Y3AlO6 (space group R3), at 9 GPa by PET-MAD-S 1.6 (machine-learned potential) => V/N 12.0 A^3/atom
Mo2NbSnS8 (space group Amm2), -1.6% uniaxial strain along [001] by r²SCAN+D3(BJ) => V/N 19.5 A^3/atom
Sc4CoCu2Ga (space group No. 166) by SG4 => DOS within ~0.2 eV of EF 0.642 states/eV per atom
ZnSiO3 (zinc metasilicate) (space group No. 62) by TASK => theoretical energy gap 5.77 eV
wurtzite CdTe (space group P63mc), -0.8% biaxial strain in the (10-10) plane by MACE-MPA-0+D3(BJ) (machine-learned potential) => energy difference ΔE with respect to the unstrained lattice 0.675 meV/atom, half-trace of the in-plane stress tensor (compression negative) -0.382 GPa
Cl (elemental chlorine) (space group No. 61), pressure: 4 GPa by rVV10 (remark: doubtful: it relaxed to a cell whose proportions differ from the given one's by over 8%) => V/N 22.0 A^3/atom [experimental value: Cl (Cmce) at ambient pressure: volume 28.35 Å³/atom (100 K, diffraction)]
KAgPtF6 (space group No. 149) by PET-MAD-S 1.6 (machine-learned potential) => isotropic shear modulus μ (Hill approximation) 6.88 GPa, Young's modulus (Voigt–Reuss–Hill average) 18.89 GPa, second-order elastic constant C11 46.59 GPa, second-order elastic constant C12 38.14 GPa, second-order elastic constant C13 17.85 GPa, second-order elastic constant C33 20.96 GPa
WTa3S8 (space group No. 187) by DFT-LDA => DOS within ~0.4 eV of EF 0.494 states/eV per atom
Pr2PdZnO6 (space group No. 148) by r²SCAN => maximum local spin moment 1.815 μB
ZrTiSn2Se2 (space group No. 99), pressure: 1 GPa by GGA-PBEsol => DOS within ~0.2 eV of EF 0.405 states/eV per atom
Rb4PtAs2 (space group No. 166) by r²SCAN => a-axis lattice constant 5.874 Å, lattice parameter c 28.21 Å, ρ 4.059 g/cc, average nearest-neighbor distance 3.028 Å, shortest bond length from Pt to its first coordination sphere 2.340 Å, longest center-to-vertex distance in the Pt coordination polyhedron 2.340 Å
Hf8Ni (space group No. 139) by MACE-MPA-0 (machine-learned potential) (remark: without LO-TO splitting) => highest-frequency Γ mode without LO–TO splitting 134 1/cm
CrCu2ZnN (space group No. 123) by HSE => DOS within ~0.2 eV of EF 0.210 states/eV per atom, spin polarization ratio near the Fermi energy -8.09 %, maximum local spin moment 2.723 μB
Mg2Si (space group Pnma), +0.8% uniaxial strain along [001] by GGA-PBEsol => DOS within ~0.4 eV of EF 0.235 states/eV per atom, energy difference ΔE with respect to the unstrained lattice 0.460 meV/atom, uniaxial stress (tension positive) 0.802 GPa
SiH3F (silyl fluoride) (space group No. 14), under +1.5% shear between [001] and [010] by HSE06+D3 => average electron effective mass 0.98 m₀
CoN (space group P63mc) by MS-PBEl => V/N 9.5 A^3/atom